Calculated properties

Calculations on alpha-Ga2O3 [R-3c] (-1.5% uniaxial strain along [1-100]) with GFN1-xTB (tight binding) yield a volume of 10.4 Å³/atom. Experiment gives unstrained Ga2O3 (C2/m) a volume of 10.44 Å³/atom (273 K, diffraction).
Calculations on Mn1 Pt1 Te2 [#164] (+0.75% uniaxial strain along [11-20]) with MACE-MPA-0 (machine-learned potential) yield a volume of 22.9 Å³/atom.
With PET-MAD-S 1.6 (machine-learned potential), we obtain for O2 Sn1 [#180] a volume of 22.5 Å³/atom. Experimentally, O2 Sn1 (P42/mnm) has a volume of 11.92 Å³/atom (diffraction).
With PBE+D3(BJ), we obtain for ordered GaTe0.5Se0.5 [#160] (+1% biaxial strain in the (0001) plane) a volume of 27.5 Å³/atom.
Calculations on Li3Ga [Fm-3m] with MACE-MPA-0 (machine-learned potential) yield a volume of 16.3 Å³/atom.
With EAM (force field), we obtain for Co3 Ni2 Pt2 [#139] a volume of 11.9 Å³/atom.
With LDA, we obtain for Se3 Te1 [#123] a volume of 23.5 Å³/atom.
Calculations on CaAu2ZrSn2 [R3m] with GGA-PBE yield a volume of 24.5 Å³/atom.